Calculated properties

Q: What does DFT (PBEsol) give for a (0001) slab of Ni₉PtMn₂ (P-3m1, #164) (6.1 Å film)?
A: The workfunction is 5.09 eV.

Task: estimate the DFT (PBEsol) result for UCs₂Br₆ (Fm-3m, #225).
Answer: a-axis length 11.00 angstrom, density ρ 4.903 g/cm3, mean nearest-neighbor separation 3.003 angstrom and mean nearest-neighbour distance of Br 2.750 angstrom
Experimentally, it has a = 11.07 Å (X-ray powder diffraction).

Q: What does HSE06 hybrid DFT give for a neutral Cu antisite on the Sn site (Cu_Sn) (site 2 of 2) in Sn₃CuPd₁₂ (P4/mmm, #123) (32-atom cell, from the pure elements) (remark: doubtful: it includes the strain energy of another functional's geometry)?
A: The energy of formation is 2.17 eV.

Task: estimate the DFT (PBEsol) result for a neutral As antisite on the In site (As_In) (site 1 of 4) in Al₂In₂AsSb₃ (Cm, #8) (48-atom cell, from the pure elements) (remark: doubtful: it relaxed to a cell whose proportions differ from the given one's by over 8%).
Answer: energy of formation 1.14 eV

Task: estimate the r2SCAN meta-GGA result for a (010) slab of AlGaSc₂N₄ (C2/m, #12) (6.1 Å film).
Answer: VBM depth below vacuum 4.11 eV

Q: What does MACE-MPA-0 (machine-learned potential) give for Li substituting for Ga in SrMgZnGa2 (I-4m2) (1 in 10)?
A: The substitutional energy is 0.80 eV.

Q: What does vdW-DF-cx give for Hf₃Se (Cmcm, #63)?
A: The N(E) within ~0.2 eV of E_F is 0.632 states/eV per atom.

Task: estimate the DFT (PBEsol) result for Ge₆TeS₅ (Cm, #8) (remark: doubtful: the gap is so narrow that the bands may be inverted).
Answer: directional harmonic mean hole mass ⟨1/m_h*⟩⁻¹ 0.172 m_0